[r2SCAN] Na3PSe2S2 (space group P21212): volume = 22.9 Å³/atom
[r2SCAN] TiB2 (space group Cmmm): bulk modulus = 266 GPa; vs measured: TiB2 (P6/mmm): bulk modulus 244 GPa
[r2SCAN+U] NaTiF4 (space group P21/c): volume = 13.3 Å³/atom; vs measured: NaTiF4 (Pbcn): volume 13.21 Å³/atom (diffraction)
[HSE06] cubic LiZnSb: calculated least direct gap = 1.65 eV, calculated band gap with spin-orbit coupling = 1.14 eV
[r2SCAN] tau-MnAl (space group P4/mmm): shear modulus = 83 GPa, Young's modulus = 193 GPa
[r2SCAN] Rh2VGe (space group Fm-3m): largest atomic moment = 1.74 μB, magnetisation = 0.62 T, size of the spin polarisation at Fermi level = 74 %, lead of parallel spins over the best other order = 25.4 meV per magnetic atom
[PBE] CaScGeH (space group P-6m2): density = 3.37 g/cm³, energy above competing phases = 164 meV/atom, cohesive energy = 3.54 eV/atom, states at Fermi level = 0.11 per eV per atom
[G0W0@r2SCAN] cristobalite-type BPO4, start: r²SCAN: least direct gap by G0W0 from r2SCAN = 11.51 eV, excess of the least direct gap over the band gap by G0W0 from r2SCAN = 0.26 eV
[PBE] La2Co3 (space group Cmce): density = 7.83 g/cm³, energy above competing phases = 5 meV/atom, cohesive energy = 4.79 eV/atom, states at Fermi level = 0.79 per eV per atom
[r2SCAN+rVV10] LiSO3F (space group C2/m): net magnetic moment = 0.00 μB/atom
[r2SCAN] Gd3PtAl5 (space group P-62m): calculated band gap = 0.00 eV
[r2SCAN+rVV10] Cs4Au6S5 (space group P31m): formation energy = -0.74 eV/atom
[r2SCAN+rVV10] BeGeP2 (space group I-42d): formation energy = -0.34 eV/atom
[HSE06] Sc2Sb3Te3I9 (space group P31m): calculated least direct gap = 1.97 eV
[vdW-DF-cx] SrCaSeS (space group P4/mmm): formation energy = -2.17 eV/atom
[r2SCAN] Li2Mn3O2Se2 (space group P21/m): net magnetic moment = 0.00 μB/atom